First-principles data

According to rSCAN, Sr2SSe (space group R-3m) (remark: doubtful: it includes the strain energy of another functional's geometry) has an energy relative to the P4/mmm phase of -8.29 meV atom⁻¹.

At the DFT-r2SCAN level, VAuGa (space group P-62m) (remark: not the ground state) shows a volume per atom of 16.2 Å3/atom.

At the DFT-PBEsol level, LiCuGa2Se4 (lithium copper gallium selenide) (space group I-4) (-0.75% uniaxial deformation along [110]) (remark: doubtful) shows a ⟨ε∞⟩ of 8.440 and a n∞ (orientational average) of 2.905.

According to DFT-HSE06, NbWTi2Si4 (niobium tungsten titanium silicide) (space group Pmm2) has a calculated band-gap energy of 0.00 eV.

At the HISS+SOC level, YScAuAg (space group P4mm) shows a calculated band-gap energy of 0.00 eV.

At the DFT-HSE06 level, intermetallic Ni2Cd3 (space group P-3m1) (with the lattice vectors of Pd2Cd3) shows an electronic DOS in a window of about ±0.2 eV centered on the Fermi energy of 0.405 states/eV per atom.

At the DFT-PBEsol level, AgCd2AlTe4 (silver cadmium aluminum telluride) (space group I-42m) (remark: without LO-TO splitting) shows a highest optical phonon frequency at Γ of 297 cm^-1.

According to PET-MAD-S 1.6 (machine-learned potential), Ca2Pt3Si (calcium platinum silicide) (space group R-3m) has a Voigt–Reuss–Hill shear modulus of 63.30 GPa, a VRH-averaged elastic modulus E of 161.7 GPa, a C11 of 230.5 GPa, a C12 of 63.76 GPa, a C13 of 66.35 GPa and a C33 of 235.2 GPa.

At the GW (G0W0@r²SCAN) level, Sr2Sc2O5 (strontium scandium oxide) (space group C2/m) shows a calculated min. direct gap of 5.402 eV.

At the DFT-HSE06 level, LiGaSeS (space group I2_12_12_1) (biaxially strained by +0.75% in the (001) plane) (remark: without LO-TO splitting) shows a highest optical phonon frequency at Γ of 346 cm^-1.

At the DFT-PBEsol level, CdV2Te4 (cadmium vanadium telluride) (space group C2/m) shows a formation enthalpy of -0.26 eV atom⁻¹.

According to DFT-PBEsol, Ca2LaTaO6 (calcium lanthanum tantalum oxide) (space group P2_1/c) has an orientationally averaged effective hole mass (harmonic average) of 3.205 m_e, a Voigt–Reuss–Hill shear modulus of 62.16 GPa, a VRH-averaged elastic modulus E of 161.3 GPa, an isotropic Poisson ratio (VRH) of 0.297 and a longitudinal wave speed cL in a polycrystal of 5.995 km/s.

According to r²SCAN+D3(BJ)-ATM, Zn2SnSe4 (zinc tin selenide) (space group P-42m) (remark: doubtful) has a ⟨ε∞⟩ of 7.318 and a n∞ (orientational average) of 2.705.

At the DFT-PBEsol level, Ga4Al2N4SbP (space group Cm) (+1.5% biaxial strain in the (100) plane) shows an electronic DOS in a window of about ±0.4 eV centered on the Fermi energy of 0.164 states/eV per atom, an E_strain of 5.316 meV atom⁻¹ and an avg. in-plane stress (+ = tension) of 3.946 GPa.

According to DFT-r2SCAN, intermetallic CuPt4 (space group I4/m) (biaxially strained by -1.6% in the (001) plane) has a volume per atom of 14.5 Å3/atom.

According to DFT-PBEsol, Mg2Ru2P (magnesium ruthenium phosphide) (space group P4/mbm) has a lowest zone-centre optic mode frequency (negative when imaginary) of 95.21 cm^-1.

According to DFT-HSE06, intermetallic VRh7 (space group Fm-3m) has a bulk modulus K of 293 GPa.

At the DFT-PBEsol level, intermetallic LaZnSn2 (space group P4/nmm) (remark: without LO-TO splitting) shows a highest optical phonon frequency at Γ of 173 cm^-1.

At the vdW-DF-cx level, hcp In shows a volume per atom of 26.8 Å3/atom. Measurements on In (I4/mmm) find a volume of 26.14 Å³/atom (diffraction).

At the EAM (force field) level, intermetallic Ti2PtAl5 (space group Cmmm) shows a volume per atom of 16.4 Å3/atom.

At the DFT-r2SCAN level, SrAl2S4 (strontium aluminum sulfide) (space group I422) shows a volume per atom of 23.6 Å3/atom.

At the DFT-r2SCAN level, intermetallic Zr2TaRu6In3 (space group Cmmm) shows a volume per atom of 16.6 Å3/atom.

At the r²SCAN+rVV10 level, KAuO2 (potassium gold oxide) (space group C2/m) shows a conduction-band effective mass of 0.89 m_e.

According to PBEsol+SOC, RbLa2TlSe4 (rubidium lanthanum thallium selenide) (space group P-6m2) (with the lattice vectors of RbY2TlSe4) has a calculated band-gap energy of 1.56 eV.

According to DFT-HSE06, K2TlCl3 (potassium thallium chloride) (space group Immm) (biaxially strained by +1% in the (100) plane) has a calculated band-gap energy of 4.91 eV.

At the DFT-HSE06 level, In4Ga3Sb3As4 (space group R3m) shows a formation enthalpy of -0.27 eV atom⁻¹.

According to DFT-HSE06, Ca2La2Ru (space group P4/mmm) has an electronic DOS in a window of about ±0.2 eV centered on the Fermi energy of 0.657 states/eV per atom.

According to N12, AgZn3 (space group I4/mmm) (on the lattice of PdZn3) has an electronic DOS in a window of about ±0.2 eV centered on the Fermi energy of 0.267 states/eV per atom.

At the DFT-PBEsol level, In3GaAl2N6 (space group P3m1) shows a conduction-band effective mass of 0.10 m_e.

At the DD-RSH-CAM level, Ba2YTaO6 (barium yttrium tantalum oxide) (space group C2/m) shows a calculated min. direct gap of 6.321 eV. When Ba2YTaO6 (Fm-3m) is measured, the band gap is 4.6 eV (powder, diffuse reflectance).

According to r²SCAN+SOC, Hf2Zr2S3Se5 (space group P3m1) (remark: doubtful: it includes the strain energy of another functional's geometry) has a formation enthalpy of -1.66 eV atom⁻¹.

According to DFT-HSE06, Co3Al2Si (cobalt aluminum silicide) (space group P4/mmm) has a volume per atom of 11.1 Å3/atom.